Fr4CuBr3 (space group No. 65) | optB88-vdW | calculated direct band gap 2.390 eV
BaMgSn (space group P4/nmm) | r2SCAN meta-GGA | average DOS within approximately ±0.2 eV of the Fermi level 0.098 states/eV per atom
NiAu3 (space group No. 123) | vdW-DF-C09 (remark: doubtful) | average Fermi velocity 4.821 10⁵ m/s
A15 trimolybdenum silicide (space group No. 223), in the Ti3Si lattice | r2SCAN+rVV10 | calculated VBM–CBM gap 0.00 eV; vs measured: unstrained Mo3Si (Pm-3n): band gap = 0 eV (a metal, no gap)
molybdenum disilicide (MoSi2) (space group No. 63) | r2SCAN meta-GGA | atomic volume 13.6 A^3/atom; vs measured: MoSi2 (I4/mmm): volume = 13.42 Å³/atom (diffraction)
TiSi3C4 (space group No. 38), biaxial ε∥ = +2%, (001) plane | PET-OMat-S (machine-learned potential) | strain energy 8.531 meV atom⁻¹ | half-trace of the in-plane stress tensor (compression negative) 5.952 GPa
Li2InGaO4 (space group No. 82), P = 3 GPa | DFT-LDA | calculated VBM–CBM gap 2.34 eV
Ni2Cl5F3 (space group No. 8) | r2SCAN meta-GGA (remark: not the ground state; doubtful) | calculated VBM–CBM gap 0.85 eV
Ca2AuCuP2 (space group No. 187) | DFT (PBEsol) | average DOS within approximately ±0.2 eV of the Fermi level 0.227 states/eV per atom | Hill-averaged shear modulus GH 43.16 GPa | isotropic Young's modulus in the Voigt–Reuss–Hill (VRH) scheme 109.5 GPa | C11 179.5 GPa | C12 73.42 GPa | C13 43.36 GPa
KAgBr2 (space group No. 129) | DD-r2SCANH | calculated direct band gap 4.956 eV
Ga4Se3S (space group P63mc) | rVV10 | CBM effective mass 0.10 m_e
Ti2CoP (space group Amm2) | DFT (PBEsol) (remark: without LO-TO splitting) | top zone-centre optical mode 403 cm-1